With r²SCAN+rVV10, we obtain for AgBiTe$_{2}$ [R$\bar{3}$m] a volume of 29.0 Å³/atom. Measurements on AgBiTe2 (P-3m1) find a volume of 29.89 Å³/atom (diffraction).